Computed values

1. La₂Pt₃Ge (#166), (0001) surface: r2SCAN electron work function 2.31 eV
2. Ca₂MoO₅ (#5): G0W0@r²SCAN calculated difference between the direct and fundamental G0W0 band gaps without excitonic effects 0.00 eV
3. Hf3Ni7 (P-1), (101) surface, no spin: r2SCAN surface formation energy 2.40 J/m2
4. LuZrRu2 (Fm-3m): r2SCAN ΔE_f -0.63 eV per atom
5. Y₂RhZn (#11): r2SCAN calculated energy gap 0.00 eV
6. SbTe₂ (#164), (101̄1) surface: rev-vdW-DF2 surface formation energy 0.34 J/m2
7. MnPd₆Bi (#123): r2SCAN cell volume per atom 16.0 Å^3/atom
8. TiGe₁₆Si₁₅S₄₈ (#1): r²SCAN+D4 modulus of rigidity 12 GPa, modulus of elasticity 30 GPa
9. CaZn₄O₅ (#156): r2SCAN mass density 4.94 g/cc, formation energy with respect to competing phases 100 meV/atom, E_coh 4.07 eV per atom
10. RbHoCdSe₃ (#63): HSE06 (remark: 4f levels left out) calculated energy gap 3.01 eV
11. Ni₂CuB (#12), (0 0 1) surface: RPBE E_ad of H using RPBE -0.48 eV
12. chalcopyrite CdGeP2 (I-42d): r²SCAN+rVV10 ΔE_f -0.16 eV per atom [measured: formation enthalpy = -97.2 kJ/mol, or -0.252 eV/atom]
13. DyCo₄In (#216): r2SCAN cell volume per atom 14.7 Å^3/atom
14. ScTi₃As₂ (#107): r2SCAN mass density 5.55 g/cc, formation energy with respect to competing phases 14 meV/atom, E_coh 4.99 eV per atom, DOS at the Fermi level 0.57 per eV per atom
15. Al₂BiSb (#122), (1 1 0) surface: r²SCAN+rVV10 surface formation energy 0.67 J/m2
16. Hf₂Bi (#12): r²SCAN+rVV10 mass density 13.52 g/cc, formation energy with respect to competing phases -28 meV/atom, E_coh 5.55 eV per atom, DOS at the Fermi level 0.39 per eV per atom
17. NaBiO₂ (#15): r2SCAN modulus of rigidity 25 GPa, modulus of elasticity 63 GPa
18. TlCu16B15Se32 (I-4), (110) surface: r2SCAN surface formation energy 0.25 J/m2
19. CaSc₂O₄ (calcium scandate) (#62): an estimate of Ce³⁺'s light (r²SCAN+U ΔSCF and a learned potential's force constants) estimated ΔE_Stokes(Ce³⁺) 0.41 eV, estimated bandwidth of each component of the Ce³⁺ emission doublet at 300 K 261 meV
20. U₃Ge (#221), (2 2 1) surface: r2SCAN electron work function 3.18 eV
21. ErNbN₂ (#194): HSE06 (remark: 4f levels left out) calculated energy gap 0.49 eV
22. Ti3RuPd4 (P4/mmm): r2SCAN compression modulus 190 GPa
23. Cu8Sn3MoS12 (P1): B3LYP largest atomic magnetic moment 1.11 μ_B, net magnetization 0.00 T
24. Fe4Ni5 (I4/mmm): r2SCAN modulus of rigidity 84 GPa, modulus of elasticity 220 GPa
25. Zr₂Ni₃ (#63): r2SCAN ΔE_f -0.35 eV per atom
26. Tc₃NiP₄ (#6): LDA compression modulus 237 GPa
27. Lu7BiTa8O32 (C2): r²SCANh calculated energy gap 4.90 eV
28. As₃Te₄ (#166), (0001) surface: RPBE adsorption energy of CO calculated with the RPBE functional -0.01 eV
29. Ta₃Ga₂N (#213): r²SCAN+rVV10 compression modulus 233 GPa
30. Ca₃Ni₆SiB₂ (#166): r2SCAN ΔE_f -0.41 eV per atom
31. AgBiI₄ (silver bismuth tetraiodide) (#74): HSE06 calculated energy gap 1.83 eV [measured: AgBiI4 (rudorffite, hexagonal setting, R-3m): band gap = 1.72 eV (powder, UV-vis diffuse reflectance)]
32. Zr₅Sn₄ (#193): r²SCAN+rVV10 modulus of rigidity 71 GPa, modulus of elasticity 177 GPa